DFT results

Calculations on orthorhombic WTi3Si4 in Pmm2, No. 25 (-1.5% [001] uniaxial strain, lateral dimensions fixed) with DFT-r2SCAN yield a total energy per atom referenced to zero strain of 2.584 meV atom⁻¹ and a uniaxial stress σ (positive in tension) of -3.243 GPa.
Calculations on cubic Al2Pb in Fm-3m, No. 225 with DFT-PBE yield a mean Fermi velocity ⟨v_F⟩ of 9.045 10⁵ m/s.
With DFT (LDA), we obtain for orthorhombic magnesium metasilicate in Pnma, No. 62 (remark: doubtful: it includes the strain energy of another functional's geometry) a relative energy E_rel (reference: P21/c structure) of 95.75 meV atom⁻¹.
With rev-vdW-DF2, we obtain for trigonal Re4S5SeTe2 in P3m1, No. 156 a cell volume per atom of 19.6 A^3/atom.
Calculations on 4Hb-tantalum disulfide in P63/mmc, No. 194 with DFT (LDA) yield a density of states within about 0.4 eV of the Fermi energy of 0.500 states/eV per atom.
Calculations on monoclinic cobalt(II) chloride in C2/m, No. 12 with rVV10 yield a cell volume per atom of 20.8 A^3/atom. In the lab, CoCl2 (R-3m) shows a volume of 21.09 Å³/atom (diffraction).
With DFT-PBE, we obtain for orthorhombic HfGe2SiO8 in Pmmm, No. 47 a hole conductivity effective mass (directional harmonic mean) of 1.954 mₑ, a shear modulus (VRH average) of 116.3 GPa and a Hill-averaged Young's modulus of 294.5 GPa.
Calculations on rock-salt calcium telluride in Fm-3m, No. 225 with DFT-PBEsol yield a calculated density of 4.487 g/cm3, an average nearest-neighbor distance ⟨d_NN⟩ of 3.142 angstrom, a cell parameter a of 6.285 angstrom and an average of the 6 shortest interatomic distances from the Ca site of 3.142 angstrom. Experimentally, CaTe (Fm-3m) has a density of 4.33 g/cm³ (B1) and a = 6.35 Å (NaCl type, 298 K).
Calculations on rock-salt SiC in Fm-3m with r2SCAN+D3(BJ) yield a density of states within about 0.2 eV of the Fermi energy of 0.101 states/eV per atom and a relative energy E_rel (reference: Pmma structure) of 280.8 meV atom⁻¹.
Calculations on TiPd5 in F-43m with EAM (force field) yield a bulk modulus B of 163 GPa.
With HSE06@PBE, we obtain for tetragonal K2TaNbO6 in P4/mmm, No. 123 ((110) in-plane biaxial strain of +0.5%) a theoretical minimum direct band gap of 3.830 eV.
Calculations on monoclinic GeSb2SeTe3 in Cm, No. 8 ((010) in-plane biaxial strain of -3%) with rev-vdW-DF2 yield a total energy per atom referenced to zero strain of 13.36 meV atom⁻¹ and an average in-plane stress (σ_xx + σ_yy)/2 (tensile > 0) of -2.522 GPa.
Calculations on orthorhombic GeSi2O6 in C222, No. 21 with PET-OMat-S+D3(BJ) (machine-learned potential) yield a cell volume per atom of 14.7 A^3/atom.
Calculations on a sheet of TiZr2S6 (+2.4% uniaxial strain in its plane, at right angles to a shortest lattice vector) with DFT-PBEsol yield an ionisation energy of 6.17 eV.
Calculations on SnGeSe2 in Pmn21 with rev-vdW-DF2 (remark: doubtful) yield an electron effective mass m* of 0.22 mₑ.
With DFT-PBE, we obtain for ThCr2Si2-type BaPd2As2 in I4/mmm (+2.4% biaxial strain in the (001) plane) a density of states within about 0.2 eV of the Fermi energy of 0.433 states/eV per atom.
Calculations on Bi2Se3 in Pnma (-2% biaxial strain in the (100) plane) with PBE+D3(BJ) yield a theoretical E_gap of 0.84 eV. In the lab, unstrained Bi2Se3 (rhombohedral, R-3m) shows a band gap of 0.3 eV (single crystal).
Calculations on monoclinic In5AlP6 in Cm, No. 8 (uniaxial [001] strain of -3%) with DFT-PBEsol yield a hole conductivity effective mass (directional harmonic mean) of 0.171 mₑ, a total energy per atom referenced to zero strain of 6.696 meV atom⁻¹ and a uniaxial stress σ (positive in tension) of -2.927 GPa.
With DFT-PBE, we obtain for orthorhombic lead(II) fluoride in P212121, No. 19 (remark: doubtful: it includes the strain energy of another functional's geometry) a ΔE_f of -2.33 eV atom⁻¹. Measurements on PbF2 (orthorhombic, Pnma) find a formation enthalpy of -664 kJ/mol.
Calculations on trigonal InB2Sb3 in P3m1, No. 156 with DFT (LDA) (remark: doubtful: it includes the strain energy of another functional's geometry) yield a ΔE_f of 0.43 eV atom⁻¹.
Calculations on orthorhombic WTiN in Pmn21, No. 31 with DFT-PBEsol yield a density of states within about 0.2 eV of the Fermi energy of 0.494 states/eV per atom, a ħω_p (directional average) of 4.644 eV and a ρ × λ (directional average) of 10.89 10⁻¹⁶ Ω m².
With PW91, we obtain for tetragonal Ti2Nb2CN3 in I4/mmm, No. 139 (+3.6% [110]/[001] shear strain) a density of states within about 0.2 eV of the Fermi energy of 0.407 states/eV per atom.
Calculations on In2CO in P-6m2 with DFT-PBE (remark: without LO-TO splitting) yield a highest phonon wavenumber at q = 0 (without LO–TO splitting) of 440 cm⁻¹.
With EAM (force field), we obtain for tetragonal W2AuAl5 in P4/mmm, No. 123 (external pressure of 5 GPa) a cell volume per atom of 16.4 A^3/atom.